Simulation summary

According to HSE06, Mg3ZnGe2O8 [R-3m] has an electron effective mass of 0.32 m₀.
At the PBEsol level, MoW3Cr9 [R3m] shows a cell volume per atom of 12.7 Å³/atom.
At the r²SCAN level, the (100) facet of ScZrIn [I4mm] (4.9 Å thick film) shows a workfunction of 3.30 eV.
At the HSE06 level, LiBaAlF6 [P312] shows a calculated min. direct gap of 9.325 eV.
According to r²SCAN, a (100)-cut slab of RhPd4Ni4 (thickness t ≈ 8 Å (ordered-cell indices), Au substitution at the outermost Ni sites) has a mean density of states in a window of roughly ±0.2 eV centred on EF of 0.910 states/eV per atom, a spin polarization near EF of -70.37 % and a highest spin moment of any atom of 1.071 μB.
According to r2SCAN+SOC, the point defect Pd_Cu (site 2 of 2) in PtCu3 [I4/mmm] (substituted fraction x = 1/24) has a mean density of states in a window of roughly ±0.4 eV centred on EF of 0.420 states/eV per atom.
At the rVV10 level, the point defect Bi_Sn in VSnPt2Se8 [P2/m] (substituted fraction x = 1/4) (remark: doubtful: the cells may differ in a second way, such as a distortion that only some of them made, so their differences needn't come from the stated change) shows a mean density of states in a window of roughly ±0.4 eV centred on EF of 0.399 states/eV per atom, a spin polarization near EF of 37.34 %, a net spin magnetization integrated over the cell of 4.537 μB and a highest spin moment of any atom of 1.269 μB.
At the PBEsol level, the (100) facet of BeZnGe2As4 [I-4] (13.8 Å thick film) shows an electron affinity χ of 4.35 eV.
At the optB88-vdW level, a neutral B interstitial in Mg5LaY2 [I4/mmm] (40-atom cell) shows a mean density of states in a window of roughly ±0.4 eV centred on EF of 0.681 states/eV per atom.
According to PBEsol, the (101) facet of Ba3Mg2 [P4/mmm] (12.6 Å thick film) has a mean density of states in a window of roughly ±0.2 eV centred on EF of 1.275 states/eV per atom.
At the HSE06+D3 level, a two-dimensional structure of Y2GeCl2 [P-3m1] (1 layer thick) shows an energy of cleavage of 0.17 J/m^2.
According to r²SCAN, the (110) facet of Ir2NiGe4 [C2/m] (10.1 Å thick film) has a surface energy per unit area of 1.47 J/m^2.
According to rev-vdW-DF2, the point defect Fe_V in MoVSe3Te [P3m1] (substituted fraction x = 1/4) has an a-axis length of 3.355 Å, a lattice constant c of 12.99 Å, an average distance from the impurity site to the 6 nearest atoms of 2.446 Å and a relative change in mean atomic volume of -1.140 %.
According to r²SCAN, Ta4W5 [I4/mmm] has a mean density of states in a window of roughly ±0.4 eV centred on EF of 0.670 states/eV per atom.
According to r2SCAN+SOC, Ba2Zn6In [P-3m1] has a calculated band gap of 0.00 eV.
According to r2SCAN+rVV10, the (001) facet of V2Al3 [P4132] (10.0 Å thick film) has a workfunction of 4.28 eV.
According to PET-OMat-S (machine-learned potential), the neutral point defect Nb_In in Nb4InSiC2 [P-6m2] (32-atom supercell, referenced to the pure elements) has an E_f of 0.70 eV.
At the LDA level, the (110) facet of U2PtC2 [I4/mmm] (7.4 Å thick film) shows a workfunction of 3.23 eV.
At the HISS level, the point defect Al_Ga (site 1 of 2) in In3GaAs4 [Cm] (substituted fraction x = 1/6) shows a calculated largest spacing between adjacent energy levels near the Fermi level of 0.823 eV and a calculated highest occupied to lowest unoccupied eigenvalue gap of 0.823 eV. In experiments on undoped In3GaAs4 (alloy, F-43m), the band gap is 0.57 eV (13 K, photoluminescence).
At the AM05 level, RuPtO4 [P21/c] shows a mean density of states in a window of roughly ±0.4 eV centred on EF of 0.497 states/eV per atom.
At the r2SCAN+rVV10 level, the (110) facet of CoCr2Se4 [C2/m] (10.2 Å thick film) shows a magnetization M of 1.00 μB/atom.
At the PBEsol level, the point defect Lu_Sc in Sc2IrNi3 [R-3m] (substituted fraction x = 1/8) shows an a-axis length of 4.833 Å, a lattice constant c of 12.51 Å, an average distance from the impurity site to the 16 nearest atoms of 2.938 Å and a relative change in mean atomic volume of 0.827 %.
At the r²SCAN level, the point defect As_Sb (site 5 of 6) in Ga5AlSb6 [Pm] (substituted fraction x = 1/12) shows an a-axis length of 7.479 Å, a b-axis length of 4.319 Å, a lattice constant c of 10.55 Å, an average distance from the impurity site to the 4 nearest atoms of 2.526 Å and a relative change in mean atomic volume of -1.807 %.
At the PET-OMat-S (machine-learned potential) level, MoCrAs2P2 [Cm] shows a ΔHf of -0.30 eV/atom.
According to PBEsol, Co substituting for Rh (12-fold site) in Rh3CuGa4 [C2/m] (1 in 12) has a ΔE_sub of 0.78 eV.
According to PET-OMat-S (machine-learned potential), NbPtGe [Pnma] has a polycrystalline shear modulus in the Voigt-Reuss-Hill approximation of 66.94 GPa, an aggregate Young's modulus Y (VRH) of 180.4 GPa, a νH of 0.347, a polycrystalline longitudinal sound velocity of 4.834 km/s, a S-wave velocity of the polycrystalline material of 2.338 km/s and a Debye temperature derived from elastic moduli of 308.6 K.
According to r²SCAN, the (10-10) facet of LuAgTe2 [P-3m1] (11.1 Å thick film) has a calculated band gap of 1.06 eV.
According to r²SCAN, the (100) facet of YCo2Ge2 [I4/mmm] (5.8 Å thick film) has a workfunction of 4.17 eV.
At the HSE06 level, the (101) facet of Ti6C2N [P42/mnm] (8.7 Å thick film) shows a mean density of states in a window of roughly ±0.2 eV centred on EF of 0.369 states/eV per atom.
At the HSE06 level, CaAu5Ga [I-4m2] shows a mean density of states in a window of roughly ±0.4 eV centred on EF of 0.263 states/eV per atom.
According to r2SCAN+SOC, the point defect Mg_Zn in BaZn3P3 [Pm-3n] (substituted fraction x = 1/12) (remark: doubtful: it includes the strain energy of another functional's geometry) has a ΔE_sub of -0.32 eV.
According to MS1, the neutral point defect Va_Sc (4-fold site) in Sc4GeO8 [C2/m] (26-atom host supercell) has a net spin magnetization integrated over the cell of 3 μB and a highest spin moment of any atom of 0.719 μB.